r2SCAN+U gives rhombohedral UMnPb₂O₆ [R3] a volume of 14.7 Å³ per atom. r2SCAN+U+rVV10 gives orthorhombic MnPbSBr₂ [Pnma] a volume of 26.2 Å³ per atom. Measurements on TiPbO3 (P4mm) find a volume of 12.63 Å³/atom (diffraction). r²SCAN gives rhombohedral TiPbO₃ [R3̄c] a volume of 12.2 Å³ per atom. r²SCAN predicts that trigonal Al₂SmC₂ [P3̄m1] has a volume of 13.3 Å³ per atom. Experimentally, AlNdO3 (R-3c) has a volume of 10.69 Å³/atom (diffraction). r2SCAN+rVV10 predicts that rhombohedral AlNdO₃ has a volume of 10.5 Å³ per atom. r²SCAN gives triclinic NiCu₃SiS₅ [P1] a volume of 17.3 Å³ per atom. r²SCAN predicts that trigonal Ba₂C₆F₃ [P3̄m1] has a volume of 12.9 Å³ per atom. r²SCAN predicts that tetragonal InNb₂Zr₂ [P4/mmm] has a volume of 20.7 Å³ per atom.